DFT results

With r2SCAN meta-GGA, we obtain for TiCrMo2C2N2 [P3m1] (1 + 1 superlattice) a volume of 10 A^3/atom.
Calculations on tantalum sulfide (Ta2S) [P4/nmm] with rVV10 yield a volume of 18 A^3/atom. Experiment gives Ta2S (Pbcm) a volume of 17.35 Å³/atom (diffraction).
Calculations on Ca2ZrSiO6 [P4/mmm] (superlattice with a 2 + 2 repeat) with HSE06 hybrid DFT yield a volume of 12 A^3/atom.
With PET-MAD-S 1.6 (machine-learned potential), we obtain for OsRuAl4 intermetallic [P2_1/c] (superlattice with a 2 + 2 repeat) a volume of 14 A^3/atom.
With HSE03+SOC, we obtain for ZrVCN [Pmma] a volume of 11 A^3/atom.
Calculations on SrMg2CuIn intermetallic [I4mm] with MACE-MPA-0 (machine-learned potential) yield a volume of 26 A^3/atom.
Calculations on TiWMn intermetallic [I4mm] with optB86b-vdW yield a volume of 14 A^3/atom.
Calculations on zirconium titanium selenide (ZrTiSe4) [C2/m] with HSE06+D3(BJ) yield a volume of 22 A^3/atom. Measurements on ZrTiSe4 (P2/m) find a volume of 23.13 Å³/atom (diffraction).
Calculations on wurtzite magnesium monosulfide with B1WC yield a volume of 22 A^3/atom. In experiments on MgS (Fm-3m), the volume is 17.61 Å³/atom (diffraction).
With HSE06 hybrid DFT, we obtain for Y2Si3Ge3 [C2/m] (superlattice with a 2 + 2 repeat) a volume of 20 A^3/atom.
With r2SCAN meta-GGA, we obtain for In4HgSeTeS [P2/m] (3 + 3 superlattice) a volume of 26 A^3/atom.
Calculations on CaYPd4Si2P2 [P4mm] (superlattice with a 1 + 1 repeat) with DFT (PBEsol) yield a volume of 16 A^3/atom.
With DFT (PBEsol), we obtain for ZnInPO [Pmc21] a volume of 18 A^3/atom.
With r2SCAN+rVV10, we obtain for tin zinc cadmium telluride (Sn2ZnCdTe4) [P3m1] (superlattice with a 2 + 2 repeat) a volume of 35 A^3/atom.
Calculations on magnesium zinc carbide (MgZnC3) [P2/m] (superlattice with a 1 + 1 repeat) with PET-OMat-S (machine-learned potential) yield a volume of 13 A^3/atom.
With EAM (force field), we obtain for TiPd2 [I4/mmm] (remark: doubtful: it relaxed to a cell whose proportions differ from the given one's by over 8%) a volume of 16 A^3/atom.
Calculations on cesium lutetium telluride (CsLuTe2) [R-3m] with DFT (PBEsol) yield a volume of 37 A^3/atom.
With MACE-MPA-0 (machine-learned potential), we obtain for Hg2SnGeAs2P2 [C2] (superlattice with a 1 + 1 repeat) a volume of 26 A^3/atom.
With PET-OMAD-S (machine-learned potential), we obtain for Cu6InSn intermetallic [P4/mmm] (superlattice with a 1 + 1 repeat) a volume of 14 A^3/atom.
With MACE-MPA-0 (machine-learned potential), we obtain for Ga4AsPSb2 [R-3m] (superlattice with a 2 + 2 repeat) a volume of 21 A^3/atom.
With DFT (PBEsol), we obtain for K2Au4AsP [I-4] (superlattice with a 1 + 1 repeat) a volume of 31 A^3/atom.
Calculations on palladium platinum telluride (PdPtTe2) [P-3m1] (superlattice with a 1 + 1 repeat) with SCAN yield a volume of 21 A^3/atom.
With r2SCAN+D3(BJ)+SOC, we obtain for PdTeSe [P3m1] (1 + 1 superlattice) a volume of 22 A^3/atom.
Calculations on TaNbV2Cr2 intermetallic [Imm2] (superlattice with a 1 + 1 repeat) with r2SCAN meta-GGA yield a volume of 14 A^3/atom.
With PET-MAD-S 1.6 (machine-learned potential), we obtain for Hf3Zr3Ge2N [P-31m] (superlattice with a 2 + 2 repeat) a volume of 20 A^3/atom.
With DFT (PBEsol), we obtain for DyCuOTe [P4/nmm] a volume of 18 A^3/atom.
Calculations on CoVS3 [P21/m] with MACE-MPA-0 (machine-learned potential) yield a volume of 15 A^3/atom.
With r2SCAN meta-GGA, we obtain for tin antimonide [Pmna] (superlattice with a 2 + 2 repeat) a volume of 28 A^3/atom. In experiments on SnSb (Fm-3m), the volume is 28.79 Å³/atom (diffraction).
Calculations on Ge2AsP [Aem2] (superlattice with a 4 + 4 repeat) with r2SCAN meta-GGA yield a volume of 19 A^3/atom.
Calculations on gold [Im-3m] with r2SCAN meta-GGA yield a volume of 18 A^3/atom. Measurements on Au (Fm-3m) find a volume of 16.96 Å³/atom (diffraction).
Calculations on Hf3Nb3Sn2 [R-3] (2 + 2 superlattice) with HSEsol yield a volume of 20 A^3/atom.
With HSE06 hybrid DFT, we obtain for Ta4VW intermetallic [Pmmm] (superlattice with a 1 + 1 repeat) a volume of 17 A^3/atom.